First-principles data

Calculations on Fe1 Ir1 Nb1 Ni1 (No. 47) (parallel spin configuration) with r2SCAN yield a volume of 13.4 Å³ per atom.

With PBEsol, we obtain for As1 Mn1 Mo1 (No. 131) a volume of 14.7 Å³ per atom.

Calculations on Gd2 In1 O2 (No. 139) with PET-OMat-S (machine-learned potential) yield a volume of 21.7 Å³ per atom.

With EAM (force field), we obtain for Ag1 Al5 Ti4 (No. 123) (uniaxial strain ε = +1.6% along [001]) a volume of 17.5 Å³ per atom.

Calculations on La2 Ni4 P3 (No. 119) with HSE06 yield a volume of 16.2 Å³ per atom.

With r2SCAN, we obtain for Nb3Co2Rh (Cm) (at 6 GPa) a volume of 14.2 Å³ per atom.

With HSE06, we obtain for Ca2 Pb4 S3 Se3 (No. 10) a volume of 27.1 Å³ per atom.

In experiments on unstrained Al2SiO5 (P-1), the volume is 9.19 Å³/atom (diffraction). Calculations on kyanite (Al2SiO5) (uniaxial strain ε = -0.8% along [100]) with PET-OMAD-S (machine-learned potential) yield a volume of 9.2 Å³ per atom.

With HSE06, we obtain for Pb1 Sn1 Te2 (No. 123) a volume of 33.4 Å³ per atom.

With PBEsol, we obtain for Al2 Li5 (No. 15) a volume of 16.9 Å³ per atom.

With r2SCAN, we obtain for N5 Nb6 O1 (No. 139) a volume of 12.7 Å³ per atom.

With CHGNet 0.3.0+D3(BJ) (machine-learned potential), we obtain for Sn2S3Se (C2/m) a volume of 22.9 Å³ per atom.

With PBEsol, we obtain for Al2 Ga1 In5 Sb8 (No. 8) ((001) biaxial strain, ε = +3%) a volume of 26.1 Å³ per atom.

With SCAN, we obtain for Br4 Cs1 H2 K1 (No. 97) a volume of 31.4 Å³ per atom.

With PBEsol, we obtain for Cr1 Hf3 N6 Zr2 (No. 10) (uniaxial strain ε = +2% along [100]) a volume of 11.1 Å³ per atom.

Calculations on Al1 Au2 Ba1 Ga1 (No. 25) with MACE-MPA-0 (machine-learned potential) yield a volume of 23.5 Å³ per atom.

Measurements on Y2O3 (Ia-3) find a volume of 14.81 Å³/atom (diffraction). Calculations on yttrium oxide (No. 167) with SevenNet-0 (machine-learned potential) yield a volume of 15.0 Å³ per atom.

In the lab, LiHS (Pmc21) shows a volume of 15.81 Å³/atom (diffraction). Calculations on lithium hydrosulfide (No. 26) with LDA yield a volume of 14.5 Å³ per atom.

With r2SCAN, we obtain for Li1 Ni4 Sc1 (No. 216) a volume of 12.6 Å³ per atom.

Calculations on Mo2 Nb3 Ru2 (No. 166) with HSE06 yield a volume of 15.7 Å³ per atom.

Experiment gives Mg2 Ni1 (P6222) a volume of 17.25 Å³/atom (diffraction). With rVV10, we obtain for Mg2 Ni1 (No. 225) a volume of 19.3 Å³ per atom.

With r2SCAN+SOC, we obtain for V5RuGe2 (P-4m2) (-0.8% uniaxial strain along [100]) a volume of 13.1 Å³ per atom.

Calculations on Cr3 V2 (No. 139) ((001) biaxial strain, ε = -3%) with PET-OMat-S (machine-learned potential) yield a volume of 11.7 Å³ per atom.

With r2SCAN, we obtain for Al4 Ni5 W1 (No. 123) a volume of 12.0 Å³ per atom.